Calculated properties

With GFN1-xTB (tight binding), we obtain for In3P2As (P3m1, No. 156) a Hill-averaged shear modulus GH of 20.97 GPa, an E_VRH of 56.57 GPa, a C11 of 94.71 GPa, a C12 of 48.37 GPa, a C13 of 43.25 GPa and a C33 of 101.5 GPa.
Calculations on SiSn (P63mc, No. 186) with GFN1-xTB (tight binding) yield a Hill-averaged shear modulus GH of 21.87 GPa, an E_VRH of 58.85 GPa, a C11 of 90.68 GPa, a C12 of 51.54 GPa, a C13 of 41.53 GPa and a C33 of 123.9 GPa.
With SevenNet-l3i5 (machine-learned potential), we obtain for Sr2PbHfO6 (Fm-3m, No. 225) a Hill-averaged shear modulus GH of 66.50 GPa, an E_VRH of 170.9 GPa, a C11 of 238.6 GPa, a C12 of 79.07 GPa, a C44 of 58.89 GPa and a Voigt-Reuss-Hill Poisson ratio ν_VRH of 0.285.
Calculations on PtP2 (Pa-3) (on the lattice of PtAs2) with DFT (r2SCAN) yield a Hill-averaged shear modulus GH of 93.36 GPa, an E_VRH of 203.7 GPa, a C11 of 240.1 GPa, a C12 of 4.42 GPa and a C44 of 79.86 GPa.
Calculations on Cd3Zn3S5Se (P3m1) with Stillinger-Weber (force field) yield a Hill-averaged shear modulus GH of 39.26 GPa, an E_VRH of 100.1 GPa, a C11 of 129.7 GPa, a C12 of 46.68 GPa, a C13 of 44.51 GPa and a C33 of 135.4 GPa.
With PET-OMAD-S (machine-learned potential), we obtain for Pt8GeSi3 (P2/m, No. 10) a Hill-averaged shear modulus GH of 54.38 GPa and an E_VRH of 150.3 GPa.
Calculations on wurtzite lithium chloride with DFT (PBEsol) yield a Hill-averaged shear modulus GH of 7.79 GPa, an E_VRH of 21.25 GPa, a C11 of 36.93 GPa, a C12 of 22.18 GPa and a C13 of 20.50 GPa. In experiments on LiCl (NaCl structure, Fm-3m), the Young's modulus is 47.97 GPa (polycrystal, 298 K, Voigt-Reuss-Hill average of single-crystal constants, from single-crystal elastic constants). In experiments on LiCl (rock salt, Fm-3m), the shear modulus is 19.23 GPa (295 K, Hill average of measured single-crystal constants, ultrasonic pulse).
With DFT (PBE), we obtain for AlGaN2 (P3m1) a Hill-averaged shear modulus GH of 112.1 GPa, an E_VRH of 279.4 GPa, a C11 of 348.9 GPa, a C12 of 119.8 GPa and a C13 of 86.31 GPa.
With DFT (PBE), we obtain for In2GaSb3 (Cc) a Hill-averaged shear modulus GH of 21.37 GPa, an E_VRH of 54.15 GPa, a Voigt-Reuss-Hill Poisson ratio ν_VRH of 0.267, a HV (empirical estimate) of 3.227 GPa, an aggregate compressional wave velocity VP of 3.559 km/s and a transverse elastic wave velocity in the polycrystal of 2.007 km/s.
Calculations on InGaAs2 (Amm2) with DFT (PBE) yield a Hill-averaged shear modulus GH of 30.83 GPa, an E_VRH of 77.56 GPa, a Voigt-Reuss-Hill Poisson ratio ν_VRH of 0.258, a HV (empirical estimate) of 4.656 GPa, an aggregate compressional wave velocity VP of 4.251 km/s and a transverse elastic wave velocity in the polycrystal of 2.429 km/s.
Calculations on CoPd2Si6 (P-3m1, No. 164) with PET-OMat-S (machine-learned potential) yield a Hill-averaged shear modulus GH of 38.89 GPa, an E_VRH of 106.4 GPa, a C11 of 197.4 GPa, a C12 of 105.8 GPa, a C13 of 109.7 GPa and a C33 of 168.3 GPa.
With MACE-MPA-0+D3(BJ) (machine-learned potential), we obtain for InGa3Se2S2 (P3m1, No. 156) a Hill-averaged shear modulus GH of 22.64 GPa, an E_VRH of 56.19 GPa, a C11 of 85.41 GPa, a C12 of 26.30 GPa, a C13 of 10.46 GPa and a C33 of 65.82 GPa.
With PET-OMAD-S (machine-learned potential), we obtain for HfTiCN (P3m1, No. 156) a Hill-averaged shear modulus GH of 133.6 GPa, an E_VRH of 337.0 GPa, a C11 of 449.1 GPa, a C12 of 138.1 GPa, a C13 of 117.9 GPa and a C33 of 472.0 GPa.
With PET-OMat-S (machine-learned potential), we obtain for Sc4GaN5 (C2/m, No. 12) a Hill-averaged shear modulus GH of 123.4 GPa, an E_VRH of 304.9 GPa, a Voigt-Reuss-Hill Poisson ratio ν_VRH of 0.235, an aggregate compressional wave velocity VP of 8.687 km/s, a transverse elastic wave velocity in the polycrystal of 5.112 km/s and a Debye temperature from elastic constants of 753.1 K.
Calculations on rock-salt SnS (Fm-3m) with r2SCAN+SOC yield a Hill-averaged shear modulus GH of 33.46 GPa, an E_VRH of 84.41 GPa, a C11 of 144.2 GPa, a C12 of 16.34 GPa and a C44 of 21.03 GPa. When SnS (Pnma) is measured, the shear modulus is 23.1 GPa (at room temperature, from the speeds of sound, on a sintered polycrystal) and the Young's modulus is 39.6 GPa (ultrasonic pulse echo).
With SevenNet-0 (machine-learned potential), we obtain for KTlSnF6 (P3m1, No. 156) a Hill-averaged shear modulus GH of 8.89 GPa, an E_VRH of 23.73 GPa, a C11 of 41.76 GPa, a C12 of 20.81 GPa, a C13 of 15.83 GPa and a C33 of 30.24 GPa.